Simulation summary

According to r2SCAN, the (100) surface of Ir4Zn3Si (I4/mmm) has a work function of 5.03 eV. At the r2SCAN level, CaLu2O4 (Pnma) shows an average volume per atom of 13.2 Å3/atom. Measurements on CaLu2O4 (Pnma) find a volume of 13.29 Å³/atom (diffraction). According to r2SCAN, the (131) surface of Ti2ZnGa3 (Cmmm) (remark: on (131), next to Ti) has a H2O dissociation barrier relative to the adsorbed molecule at the r2SCAN level of 0.55 eV and an energy of the H2O dissociation transition state with the r2SCAN functional of -0.211 eV. At the r2SCAN+rVV10 level, InAl2N3 (Cm) shows a G of 94 GPa and a tensile modulus of 241 GPa. At the band alignment in G0W0 (on r2SCAN's bands) level, the (010) surface of Tb(SeO3)Br (Pnma) (remark: 4f levels left out) shows a G₀W₀ ionization energy (IE) of the lowest-energy facet of 9.02 eV and an EA (G0W0, most stable surface) of 2.12 eV. According to r2SCAN, La2AlN3 (C2/c) has a formation enthalpy of -1.58 eV/atom. According to PBEsol+U+V, CuMgVO4 (Cmcm) (element: V) has an average Hubbard interaction ⟨U⟩ by the linear-response (LR) method of 6.58 eV, an average metal–ligand intersite Hubbard V from linear response of 1.63 eV and a d character of the VBM (PBEsol+U+V) of 81 %. At the PBEsol level, Ta3Rh (Pm-3n) shows a computed band-gap energy of 0.00 eV. In the lab, it shows a band gap of 0 eV (A15, a metal, no gap).